Simulation summary

## MgB$_{2}$SeS$_{3}$ in Cm, monoclinic, (100) plane strained biaxially by +2.25%
DD-r2SCANH results
computed band gap: 3.37 eV

## 10H-SiC in P3m1, trigonal, at 12 gigapascals
PBEsol results
lowest optical phonon at the zone centre (negative if imaginary): 90.03 cm⁻¹
mean electronic relative permittivity: 7.073
long-wavelength refractive index (mean over directions): 2.659
birefringence (extraordinary less ordinary index): 0.054
measured: SiC (3C, F-43m) at ambient pressure: electronic permittivity 6.38 (298 K); SiC (hexagonal (synthetic moissanite), P63mc) at ambient pressure: size of the birefringence 0.043 (single crystal, at 589 nm); SiC (phase not stated) at ambient pressure: refractive index 2.68 (average index)

## ordered MgZn$_{0.25}$Cd$_{0.75}$In in P$\bar{4}$3m, cubic
r2SCAN results
formation energy: -0.06 eV per atom

## AuGaSe$_{2}$ in P4$_{2}$/m, tetragonal
r2SCAN results
elastic constant C13: 6.52 GPa
elastic constant C33: 50.72 GPa
elastic constant C44: 4.97 GPa
Poisson's ratio (Hill average): 0.245
longitudinal speed of sound in a polycrystal: 1.791 km/s
transverse speed of sound in a polycrystal: 1.041 km/s

## Pt4Au in I4/m
HSE06 results
remark: doubtful: it relaxed to a cell whose proportions differ from the given one's by over 8%
volume: 15.6 Å³ per atom

## θ-Al$_{2}$O$_{3}$, -1.5% [010] uniaxial strain, lateral dimensions fixed
PBEsol results
lowest optical phonon at the zone centre (negative if imaginary): 181.8 cm⁻¹
mean electronic relative permittivity: 3.195
long-wavelength refractive index (mean over directions): 1.787
measured: unstrained Al2O3 (phase not stated): electronic permittivity 3.1; unstrained Al2O3 (sapphire, R-3c): refractive index 1.761 (single crystal, at 775 nm)

## NbPt$_{3}$ in Pm$\bar{3}$m, cubic, (001) plane strained biaxially by +0.5%
BEEF-vdW results
remark: without LO-TO splitting
highest zone-center phonon: 156 cm⁻¹

## CH$_{4}$ in I$\bar{4}$3m, cubic, at 2 gigapascals
HSE06+D3 results
remark: without LO-TO splitting
highest zone-center phonon: 3194 cm⁻¹

## Cd$_{6}$ZnS$_{7}$ in R3m, rhombohedral
PBEsol results
lattice constant a: 4.066 Å
lattice constant c: 70.10 Å
density: 4.787 g/cm³
mean distance to the nearest neighbour: 2.477 Å

## Mn3Pt in Pm-3m
r2SCAN+SOC results
computed band gap: 0.00 eV
measured: Mn3Pt (cubic L1_2, Pm-3m): band gap 0 eV (metallic, no gap)

## Li$_{2}$SiSe$_{3}$ in Imm2, orthorhombic
PBEsol results
hole mass (harmonic mean over directions): 0.827 m_e

## Sc$_{2}$SiTe in R$\bar{3}$m, rhombohedral
HSE06 results
density of states within about 0.4 eV of the Fermi level: 0.126 states/eV per atom

## diamond cubic Sn, +1.6% [001] uniaxial strain, lateral dimensions fixed
r2SCAN results
mean distance to the nearest neighbour: 2.859 Å
shortest distance from Sn to its first shell of neighbours: 2.859 Å
longest distance from Sn to its first shell of neighbours: 2.859 Å

## WVN$_{2}$ in P$\bar{6}$, hexagonal
PBEsol results
density: 11.82 g/cm³
mean distance to the nearest neighbour: 2.101 Å
lattice constant a: 4.834 Å
lattice constant c: 5.473 Å
mean distance from the W site to its 6 nearest neighbours: 2.128 Å

## Pb$_{2}$GeSSe$_{2}$ in Imm2, orthorhombic
vdW-DF results
volume: 29.3 Å³ per atom

## Zr$_{3}$AgAu$_{5}$Al$_{3}$ in Imm2, orthorhombic
EAM (force field) results
volume: 19.4 Å³ per atom

## TaTi3C2N2 in P3m1
HSE06 results
density of states within about 0.2 eV of the Fermi level: 0.225 states/eV per atom

## CrPd$_{3}$ in Pm$\bar{3}$m, cubic, lattice parameters set to CrRh$_{3}$ values
PBEsol results
remark: without LO-TO splitting
highest zone-center phonon: 271 cm⁻¹

## GaAl$_{3}$As$_{3}$Bi in Pmm2, orthorhombic
PET-MAD-S 1.6 (machine-learned potential) results
remark: without LO-TO splitting
highest zone-center phonon: 370 cm⁻¹

## RhNi$_{2}$Ag$_{3}$ in P4/mmm, tetragonal
r2SCAN+rVV10 results
density of states within about 0.2 eV of the Fermi level: 1.058 states/eV per atom
spin polarisation near the Fermi level: -66.90 %
largest spin moment on one atom: 0.846 μB

## Rb2SrCdCl6 in Fm-3m
optB88-vdW results
remark: doubtful
hole mass (harmonic mean over directions): 1.875 m_e

## GaAl2Te3 in C2/m
r2SCAN+D3(BJ) results
volume: 31.2 Å³ per atom

## B20 CoSi in P213, +1.2% uniaxial strain along [110]
r2SCAN results
remark: without LO-TO splitting
highest zone-center phonon: 442 cm⁻¹
measured: unstrained CoSi (P213): highest zone-centre phonon 420 cm⁻¹ (single crystal, infrared reflectivity)

## ordered Ta$_{0.5}$Nb$_{0.5}$Mo in P4/mmm, tetragonal
HSE06 results
density of states within about 0.2 eV of the Fermi level: 0.603 states/eV per atom
mean Fermi velocity: 7.019 10⁵ m/s

## Ni$_{5}$SnSb in P4/mmm, tetragonal
PET-OMat-S (machine-learned potential) results
elastic constant C44: 72.38 GPa
Poisson's ratio (Hill average): 0.343
longitudinal speed of sound in a polycrystal: 4.895 km/s
transverse speed of sound in a polycrystal: 2.394 km/s
elastic Debye temperature: 330.5 K

## CaCuGeSi$_{2}$ in I4mm, tetragonal, lattice parameters set to CaPtGeSi$_{2}$ values
HSE03 results
density of states within about 0.2 eV of the Fermi level: 0.189 states/eV per atom

## Sc2GaAl2N5 in I-4m2
PET-OMAD-S+D3(BJ) (machine-learned potential) results
remark: without LO-TO splitting
highest zone-center phonon: 759 cm⁻¹

## Li$_{2}$BaHfO$_{4}$ in I$\bar{4}$2m, tetragonal
MACE-MPA-0 (machine-learned potential) results
shear modulus (Hill average): 27.90 GPa
Young's modulus (Hill average): 73.05 GPa
elastic constant C11: 133.0 GPa
elastic constant C12: 45.12 GPa
elastic constant C13: 35.50 GPa
elastic constant C33: 89.24 GPa

## Au$_{5}$Al$_{3}$ in P4/mmm, tetragonal
MS-B86bl results
density of states within about 0.2 eV of the Fermi level: 0.254 states/eV per atom

## Cu$_{4}$ZrS$_{4}$ in I$\bar{4}$2m, tetragonal, +1.6% equibiaxial strain in (110), other strain components zero
MACE-MPA-0 (machine-learned potential) results
energy relative to the unstrained cell: 4.550 meV/atom
mean in-plane stress, positive in tension: 2.319 GPa

## CoPtB$_{2}$ in Amm2, orthorhombic
WC results
density of states within about 0.2 eV of the Fermi level: 0.434 states/eV per atom
mean Fermi velocity: 3.923 10⁵ m/s

## ordered HfTeSe$_{0.5}$S$_{3.5}$ in P1, triclinic
rVV10 results
hole mass (harmonic mean over directions): 0.221 m_e
shear modulus (Hill average): 22.36 GPa
Young's modulus (Hill average): 55.32 GPa
highest zone-centre vibration of the computed cell: 305.9 cm⁻¹
energy of mixing from HfTeSe4 and HfTeS4 in the C2/m structure: -5.808 meV/atom
Poisson's ratio (Hill average): 0.237